DFT results

Crystal & Symmetry & Case & Functional & Remark & Result & experiment \\
\hline
wurtzite BeO & - & - & HSE06 hybrid DFT & of the electrons alone, at long wavelengths & optical refractive index 1.71; n$_{max}$ − n$_{min}$ 0.0157 & refractive index = 1.719 (hexagonal, 293 K), size of the birefringence = 0.014 (single crystal) \\
Sc$_2$CdS$_4$ thiospinel & - & at the r2SCAN geometry & DD-RSH-CAM with spin-orbit coupling & - & calculated energy gap 2.4 eV & band gap = 2.3 eV (spinel) \\
Ni$_{12}$Yb$_2$P$_7$ & P$\bar{6}$ & - & PBE+U & - & V/N 13 Å3/atom & volume = 12.36 Å³/atom (diffraction) \\
rhombohedral Bi$_2$Te$_3$ & R$\bar{3}$m & - & r2SCAN+D3 & - & sound velocity, longitudinal 2.64 km s⁻¹; transverse elastic wave velocity 1.55 km s⁻¹; T$_{Debye}$ 151 K & longitudinal speed of sound = 2.8 km/s (polycrystal, 300 K, resonant ultrasound), transverse speed of sound = 1.55 km/s (polycrystal, 300 K, resonant ultrasound), Debye temperature = 165 K (from elastic constants, ultrasound) \\
Sn$_2$LiAs$_2$ & R$\bar{3}$m & - & BLYP & - & formation energy -0.2 eV/atom & - \\
PdSe & P4$_2$/mbc & - & r2SCAN-L & - & formation energy -0.4 eV/atom & - \\
KB6 & Pm-3m & - & SCAN & - & V/N 11 Å3/atom & - \\
bixbyite Dy$_2$O$_3$ & - & - & HSE06+D3 & 4f levels left out & calculated lowest direct bandgap 5.62 eV & band gap = 4.9 eV (optical edge) \\
BiRbGeS$_4$ & P2$_1$/c & - & MS2 & - & V/N 28 Å3/atom & volume = 27.41 Å³/atom (153 K, diffraction) \\
siderite (FeCO3) & R-3c & - & GGA-PBEsol & - & V/N 9 Å3/atom & volume = 9.76 Å³/atom (diffraction) \\
cubic Laves phase Pt$_2$Ce & - & - & BEEF-vdW & - & V/N 20 Å3/atom & - \\
γ-Ni$_2$SiO$_4$ & - & - & r2SCAN+D3 & in its own antiferromagnetic order & net magnetic moment μ 0.0 μ_B/atom & - \\
Ti$_2$Na$_2$As$_2$O & I4/mmm & - & r2SCAN+rVV10 & - & spin magnetic moment of Ti 0.47 μ_B & - \\
green phase BaDy$_{2}$CuO$_{5}$ & - & - & HSE06 hybrid DFT & - & high-frequency relative permittivity 4.21 & - \\
chalcopyrite GaCuSe$_2$ & I$\bar{4}$2d & - & AM05 & - & elastic stiffness constant C$_{33}$ 94.2 GPa; elastic stiffness constant C$_{44}$ 42.5 GPa; elastic stiffness constant C$_{66}$ 42.9 GPa & - \\
rock-salt BaTe & - & - & r2SCAN, corrected for spin-orbit coupling & - & formation energy -2.1 eV/atom & formation enthalpy = -269.6 kJ/mol \\